[r2SCAN+rVV10] CuBe2GaSe4(110) (space group I-42m, tetragonal): specific surface energy = 0.63 J/m²
[r2SCAN+rVV10] HfIn(101) (space group P4/mmm, tetragonal): work function φ = 4.31 eV
[r2SCAN] TaRu2Be (space group Fm-3m, cubic): magnetic moment per atom = 0.00 μB per atom
[r2SCAN] ZrMoAl6 (space group P4/mmm): volume = 16.0 Å3/atom
[r2SCAN] marcasite-type nickel diselenide(010): r2SCAN molecular adsorption energy of CH4 = -0.08 eV
[r2SCAN with independent particles and HSE06's gap, at 589 nm] Cd2ZnS3 (space group Imm2, orthorhombic), gap: HSE06, wavelength: 589, thickness: 500: index of refraction at λ = 589 nm (if hν is below the direct bandgap) = 2.45, double refraction at 589 nm (if that is longer than the direct-gap wavelength) = 0.014
[HSE06] NaLuTe2 (space group R-3m, rhombohedral): calculated band gap = 1.96 eV
[r2SCANh] mercury telluride (space group F-43m, cubic): volume = 35.1 Å3/atom; vs expt.: volume 34.01 Å³/atom (diffraction)
[HSE06] wurtzite GaAs (space group P63mc): magnetic moment per atom = 0.00 μB per atom
[the study of doping limits (r2SCAN+rVV10, against HSE06's band edges)] In2SiTe (space group I-42d): p-type dopability limit above the valence band edge = 0.39 eV, n-type doping limit below the CBM = -0.095 eV
[r2SCAN] Zn7Hf8SbF48 (space group P-1, triclinic) (remark: the magnetic order is undecided): largest atomic magnetic moment = 0.18 Bohr magnetons, volume magnetization μ_0M = 0.01 T
[r2SCAN] Cu2CdSiTe2S2 (space group C2, monoclinic), neutral Cu vacancy defect: total magnetic moment change ΔM upon vacancy formation = 0.00 Bohr magnetons
[r2SCAN] YAg8 (space group I4/mmm), slab: large (remark: −1.25 eV on another face): r2SCAN E_ad(NH3) = -0.48 eV
[r2SCAN+rVV10] AcAlO3 (space group Pm-3m, cubic): volume = 11.4 Å3/atom
[r2SCAN+rVV10] InSiS3 (space group P-31m, trigonal): energy of the self-trapped hole level above the valence band maximum = 0.68 eV, hole self-trapping energy = 0.127 eV
[r2SCAN+rVV10] AlSb2Se2Br4 (space group P-1): magnetic moment per atom = 0.00 μB per atom
[r2SCAN] Hf2B3 (space group Cmcm, orthorhombic), Mg interstitial: change in total magnetization of the cell upon insertion of one Mg atom = 0.00 Bohr magnetons
[band alignment (HSE06, as a correction to r2SCAN)] antiferroelectric lead zirconate(001) (remark: from the mean of two faces 0.5 eV apart): barrier height for electron injection from GaAs (HSE06) = 2.47 eV, hole barrier height Φ_h from GaAs (HSE06) = 0.11 eV, HSE06 barrier min(Φ_e, Φ_h) for injection from GaAs at the most stable surface = 0.11 eV
[r2SCAN+rVV10] Cu3GaS4 (space group I-42m, tetragonal): elongation of the Wulff polyhedron = 1.03, equilibrium morphology flatness = 1, area-weighted mean surface energy from the Wulff construction = 0.75 J/m², formation energy of a 5 nm nanoparticle = -0.403 eV atom⁻¹, equilibrium crystal shape (ECS) sphericity Ψ = 0.94, contribution of {001} to the surface area of the equilibrium crystal shape (ECS) = 0.5 %
[HSE06+D3] Ag2SnSe2S (space group Cmc21): volume = 25.4 Å3/atom
[r2SCAN+rVV10] Ga6S7 (space group P21/m, monoclinic): heat of formation = -0.63 eV atom⁻¹
[r2SCAN] MnZr15O32(230) (space group P1, triclinic): specific surface energy = 1.25 J/m²
[HSE06] HoNbO4 (space group C2/c) (remark: 4f levels left out): calculated band gap = 5.22 eV; vs expt.: band gap 4.93 eV (monoclinic fergusonite, powder, UV-vis diffuse reflectance)
[r2SCAN] Sm3AgN (space group Imma): crystal density = 8.19 g cm⁻³, energy above the convex hull of competing phases = -17 meV/atom, density of states at the Fermi level = 0.69 per eV per atom
[HSE06] calcium metavanadate (space group Pnma, orthorhombic): calculated band gap = 4.13 eV
[r2SCAN] LiIn7Nb8F48 (space group R-3): crystal density = 3.41 g cm⁻³, energy above the convex hull of competing phases = 25 meV/atom, cohesive energy = 4.77 eV atom⁻¹
[r2SCANh] In2AlN3 (space group Cmc21, orthorhombic): calculated minimum direct band gap = 2.02 eV, calculated E_g (with SOC) = 2.02 eV, crystal density = 6.13 g cm⁻³, energy above the convex hull of competing phases = 11 meV/atom
[HSE06] CaIn2Se4 (space group Fddd, orthorhombic): calculated band gap = 2.46 eV
[HSE06] TlAgTe (space group I4/m): calculated band gap = 1.45 eV
[HSE06] CaLu2O4 (space group Pnma, orthorhombic): calculated minimum direct band gap = 5.34 eV, calculated E_g (with SOC) = 5.31 eV
[r2SCAN] samarium vanadate(123) (space group I41/a, tetragonal): specific surface energy = 1.08 J/m²
[r2SCAN] Ca12V7TcO32 (space group P1): volume = 12.8 Å3/atom